Simulation summary

compound  symmetry  system  theory  remark  result  measured
LuRh2As2  P4/nmm  -  MACE-MPA-0 (machine-learned potential)  doubtful: it relaxed to a cell whose proportions differ from the given one's by over 8%  elastic constant C44 16.33 GPa; Poisson's ratio (Hill average) 0.443; longitudinal speed of sound in a polycrystal 3.787 km/s; transverse speed of sound in a polycrystal 1.214 km/s; elastic Debye temperature 157.4 K  -
LiZn  Fd-3m  -  DFT-LDA  -  elastic constant C44 58.05 GPa; Poisson's ratio (Hill average) 0.249; longitudinal speed of sound in a polycrystal 4.700 km/s; transverse speed of sound in a polycrystal 2.719 km/s; elastic Debye temperature 380.6 K  -
WN  P63mc  -  SevenNet-l3i5 (machine-learned potential)  -  elastic constant C44 34.48 GPa; Poisson's ratio (Hill average) 0.384; longitudinal speed of sound in a polycrystal 5.331 km/s; transverse speed of sound in a polycrystal 2.313 km/s; elastic Debye temperature 340.2 K  -
AlB2P2Sb  P3m1  -  MACE-MPA-0 (machine-learned potential)  -  elastic constant C44 34.33 GPa; Poisson's ratio (Hill average) 0.322; Vickers hardness (empirical estimate) 5.454 GPa; longitudinal speed of sound in a polycrystal 6.007 km/s; transverse speed of sound in a polycrystal 3.080 km/s; elastic Debye temperature 400.4 K  -
SiGe  P3m1  -  PET-MAD-S 1.6 (machine-learned potential)  -  elastic constant C44 40.65 GPa  -
GaP  P63mc  on the lattice of InP  PET-OMat-S (machine-learned potential)  -  elastic constant C44 31.93 GPa; Poisson's ratio (Hill average) -0.078; longitudinal speed of sound in a polycrystal 4.470 km/s; transverse speed of sound in a polycrystal 3.273 km/s; elastic Debye temperature 352.7 K  unstrained GaP (F-43m): Poisson's ratio = 0.31 (single crystal), longitudinal speed of sound = 6.3 km/s, transverse speed of sound = 3.75 km/s, Debye temperature = 446 K (300 K)
InBNAs  P3m1  -  MACE-MPA-0 (machine-learned potential)  -  elastic constant C44 16.28 GPa; Poisson's ratio (Hill average) 0.340; longitudinal speed of sound in a polycrystal 4.354 km/s; transverse speed of sound in a polycrystal 2.144 km/s; elastic Debye temperature 286.9 K  -
Nb  -  -  revPBE  -  elastic constant C44 16.84 GPa; Poisson's ratio (Hill average) 0.422; longitudinal speed of sound in a polycrystal 4.879 km/s; transverse speed of sound in a polycrystal 1.796 km/s; elastic Debye temperature 230.6 K  C44 = 28.7 GPa (single crystal, 300 K), Poisson's ratio = 0.4 (polycrystal, 295 K), longitudinal speed of sound = 5068 m/s (293 K), transverse speed of sound = 2092 m/s (293 K), Debye temperature = 265 K (calorimetric, fit at T near theta/2)
L12 ScPd3  Pm-3m  -  r2SCAN meta-GGA  -  elastic constant C44 88.75 GPa; Poisson's ratio (Hill average) 0.322; longitudinal speed of sound in a polycrystal 5.084 km/s; transverse speed of sound in a polycrystal 2.607 km/s; elastic Debye temperature 346.7 K  -
NbAs  I41md  lattice fixed to that of NbP  r2SCAN meta-GGA  -  elastic constant C44 69.14 GPa; Poisson's ratio (Hill average) 0.331; longitudinal speed of sound in a polycrystal 6.638 km/s; transverse speed of sound in a polycrystal 3.334 km/s; elastic Debye temperature 442.1 K  unstrained NbAs (Weyl semimetal phase, I41md): Debye temperature = 450 K (single crystal, calorimetric, thermal relaxation calorimetry)
Ti4VCN4  R3m  -  MACE-MPA-0 (machine-learned potential)  -  elastic constant C44 180.8 GPa; Poisson's ratio (Hill average) 0.239; longitudinal speed of sound in a polycrystal 9.191 km/s; transverse speed of sound in a polycrystal 5.384 km/s; elastic Debye temperature 839.8 K  -
Ru  Fm-3m  -  DFT (PBE)  -  elastic constant C44 252.5 GPa; Poisson's ratio (Hill average) 0.250; longitudinal speed of sound in a polycrystal 6.893 km/s; transverse speed of sound in a polycrystal 3.978 km/s; elastic Debye temperature 547.2 K  Ru (P63/mmc): transverse speed of sound = 3668 m/s, or 3.668 km/s (polycrystal, 293 K); Ru (hcp, P63/mmc): Poisson's ratio = 0.25 (298 K, annealed), longitudinal speed of sound = 6.53 km/s (293 K); Ru (hexagonal, P63/mmc): Debye temperature = 600 K
TaMoC2  P-6m2  -  PET-OMat-S (machine-learned potential)  -  elastic constant C44 105.2 GPa; Poisson's ratio (Hill average) 0.349; longitudinal speed of sound in a polycrystal 5.938 km/s; transverse speed of sound in a polycrystal 2.859 km/s; elastic Debye temperature 410.7 K  -
TiNbRu2  P4/mmm  -  MACE-MPA-0 (machine-learned potential)  -  elastic constant C44 63.34 GPa; Poisson's ratio (Hill average) 0.392; longitudinal speed of sound in a polycrystal 5.379 km/s; transverse speed of sound in a polycrystal 2.271 km/s; elastic Debye temperature 307.9 K  -
RhCo4Ag  P-6  -  MACE-MPA-0 (machine-learned potential)  -  elastic constant C44 51.48 GPa  -
Cu2AlGaO4  P-3m1  -  SevenNet-0+D3(BJ) (machine-learned potential)  -  elastic constant C44 21.57 GPa; Poisson's ratio (Hill average) 0.351; longitudinal speed of sound in a polycrystal 6.620 km/s; transverse speed of sound in a polycrystal 3.169 km/s; elastic Debye temperature 484.0 K  -
ordered Si0.5Sn0.5  P63mc  -  DFT-LDA  -  elastic constant C44 31.68 GPa; Poisson's ratio (Hill average) 0.249; Vickers hardness (empirical estimate) 5.980 GPa; longitudinal speed of sound in a polycrystal 5.045 km/s; transverse speed of sound in a polycrystal 2.917 km/s; elastic Debye temperature 324.6 K  -
Be3Zn3SSe5  P3m1  -  PET-OMAD-S (machine-learned potential)  -  elastic constant C44 32.22 GPa; Poisson's ratio (Hill average) 0.275; longitudinal speed of sound in a polycrystal 5.073 km/s; transverse speed of sound in a polycrystal 2.826 km/s; elastic Debye temperature 350.4 K  -
SrLaFe2O6  P4/mmm  -  MACE-MPA-0 (machine-learned potential)  -  elastic constant C44 88.64 GPa; Poisson's ratio (Hill average) 0.274; longitudinal speed of sound in a polycrystal 6.736 km/s; transverse speed of sound in a polycrystal 3.758 km/s; elastic Debye temperature 541.0 K  -
Zr3Si3N8  R-3m  -  PET-OMat-S+D3(BJ) (machine-learned potential)  -  elastic constant C44 52.24 GPa; Poisson's ratio (Hill average) 0.368; longitudinal speed of sound in a polycrystal 7.701 km/s; transverse speed of sound in a polycrystal 3.524 km/s; elastic Debye temperature 533.7 K  -
ordered AlP0.25As0.75  P3m1  -  SevenNet-0 (machine-learned potential)  -  elastic constant C44 31.48 GPa; Poisson's ratio (Hill average) 0.296; Vickers hardness (empirical estimate) 5.260 GPa; longitudinal speed of sound in a polycrystal 6.029 km/s; transverse speed of sound in a polycrystal 3.248 km/s; elastic Debye temperature 380.4 K  -
Cs2Cd2I3Br3  R-3m  -  SevenNet-0 (machine-learned potential)  -  elastic constant C44 10.76 GPa; Poisson's ratio (Hill average) 0.309; longitudinal speed of sound in a polycrystal 2.792 km/s; transverse speed of sound in a polycrystal 1.468 km/s; elastic Debye temperature 143.4 K  -
Li2S  Fm-3m  on the lattice of Li2Se  r2SCAN+D3(BJ)  -  elastic constant C44 25.36 GPa; Poisson's ratio (Hill average) 0.083; longitudinal speed of sound in a polycrystal 6.449 km/s; transverse speed of sound in a polycrystal 4.348 km/s; elastic Debye temperature 543.9 K  -
HfZrNbN3  P-3m1  -  PET-OMat-S (machine-learned potential)  -  elastic constant C44 170.9 GPa; Poisson's ratio (Hill average) 0.295; longitudinal speed of sound in a polycrystal 6.596 km/s; transverse speed of sound in a polycrystal 3.558 km/s; elastic Debye temperature 522.3 K  -
YAlGaN3  P3m1  -  PET-OMAD-S (machine-learned potential)  -  elastic constant C44 70.48 GPa; Poisson's ratio (Hill average) 0.340; longitudinal speed of sound in a polycrystal 7.072 km/s; transverse speed of sound in a polycrystal 3.486 km/s; elastic Debye temperature 529.9 K  -
YTiAl2O6  R3  -  MACE-MPA-0 (machine-learned potential)  -  elastic constant C44 83.71 GPa; Poisson's ratio (Hill average) 0.304; longitudinal speed of sound in a polycrystal 8.022 km/s; transverse speed of sound in a polycrystal 4.256 km/s; elastic Debye temperature 648.1 K  -
LiInTe2  P3m1  -  DFT (PBEsol)  doubtful  elastic constant C44 5.96 GPa; Poisson's ratio (Hill average) 0.353; longitudinal speed of sound in a polycrystal 2.687 km/s; transverse speed of sound in a polycrystal 1.281 km/s; elastic Debye temperature 135.1 K  -
Ba2ZrHfO6  P4/mmm  -  PET-MAD-S 1.6 (machine-learned potential)  -  elastic constant C44 90.78 GPa  -
beta-LiPb  Pm-3m  -  DFT (PBE)  -  elastic constant C44 14.72 GPa; Poisson's ratio (Hill average) 0.329; longitudinal speed of sound in a polycrystal 2.515 km/s; transverse speed of sound in a polycrystal 1.270 km/s; elastic Debye temperature 149.7 K  -
Al  Fm-3m  -  WC  -  elastic constant C44 34.92 GPa; Poisson's ratio (Hill average) 0.333; longitudinal speed of sound in a polycrystal 6.721 km/s; transverse speed of sound in a polycrystal 3.366 km/s; elastic Debye temperature 442.8 K  C44 = 28.5 GPa (cubic, single crystal, 298 K), Poisson's ratio = 0.34, longitudinal speed of sound = 6320 m/s (acoustic wave velocities), transverse speed of sound = 3.08 km/s (polycrystal, 293 K), Debye temperature = 385 K (calorimetric, Debye fit near T = 0.3 theta)
ZrTaCSi  R3m  -  MACE-MPA-0 (machine-learned potential)  -  elastic constant C44 44.66 GPa; Poisson's ratio (Hill average) 0.332; longitudinal speed of sound in a polycrystal 4.758 km/s; transverse speed of sound in a polycrystal 2.388 km/s; elastic Debye temperature 323.1 K  -
Hf3V2CN4  R3m  -  PET-OMat-S (machine-learned potential)  -  elastic constant C44 154.9 GPa; Poisson's ratio (Hill average) 0.255; longitudinal speed of sound in a polycrystal 6.213 km/s; transverse speed of sound in a polycrystal 3.564 km/s; elastic Debye temperature 533.8 K  -